Simulation summary

compound  space group  system  lab value  theory  remark  result
VPtS2Se2  P-3m1  -  -  PBE+D3(BJ)  -  formation energy -0.57 eV per atom
antifluorite Ir2P  -  -  -  PET-OMat-S (machine-learned potential)  without LO-TO splitting  top zone-centre optical mode 303 cm-1
TiMoCN  Cm  -  -  SCAN  -  mean density of states in a window of roughly ±0.4 eV centred on E_F 0.369 states/eV per atom
Sn5Ge3O8  P4mm  P4mm order with 17% unlike pairs  -  HSE06@PBE  -  calculated energy band gap 1.03 eV
TaNbMo3  Cm  +2% uniaxial strain along [010]  -  rev-vdW-DF2  -  average volume per atom 16.6 Å³ per atom
ThY  Pm-3m  -  -  DFT-PBEsol  doubtful: the cell is unstable against strain in DFT  stiffness matrix element C11 34.24 GPa; stiffness matrix element C12 61.55 GPa; stiffness matrix element C44 42.78 GPa
Ga3AlO6  Cm  -2% uniaxial strain along [001]  -  DFT (LDA)  -  E_strained − E_unstrained 3.007 meV per atom; uniaxial stress (tension positive) -4.745 GPa
HfGeO4  I41/a  -  -  DFT-PBE  -  calculated energy band gap 3.98 eV
EuB4O7  Pmn21  -  -  PBE+U  -  magnetic moment 0.58 μB per atom
GeBi2S2Te2  I-4m2  -  -  DFT (r2SCAN)  -  crystallographic density D_x 6.425 g cm⁻³; mean distance to the closest neighbouring atom 2.890 angstrom; cell parameter a 5.899 angstrom; lattice parameter c 12.03 angstrom; mean Bi-site bond distance (CN = 6) 2.958 angstrom
CaF2  Fm-3m  +0.75% uniaxial strain along [110]  unstrained CaF2 (Fm-3m): volume 13.59 Å³/atom (diffraction)  DFT (r2SCAN)  -  average volume per atom 13.5 Å³ per atom
In8GeSiO16  P-1  at 6 GPa  -  DFT-PBE  -  m_e* 0.21 m0
Cd2ZnS2Se  P3m1  +3.6% uniaxial strain along [11-20], other dimensions held  -  DFT-PBE  -  E_strained − E_unstrained 7.587 meV per atom; uniaxial stress (tension positive) 2.876 GPa
TaNbRu5Pt  Pmm2  -3% biaxial strain in the (001) plane, other dimensions held  -  DFT-PBEsol  -  mean density of states in a window of roughly ±0.2 eV centred on E_F 0.888 states/eV per atom; E_strained − E_unstrained 60.36 meV per atom; average in-plane stress (σ_xx + σ_yy)/2 (tensile > 0) -24.10 GPa
KAgBr2  P-3m1  at 2 GPa  -  DFT-PBEsol  -  average volume per atom 26.4 Å³ per atom
GaAl4As5  Imm2  -  -  DFT-PBE  without LO-TO splitting  top zone-centre optical mode 356 cm-1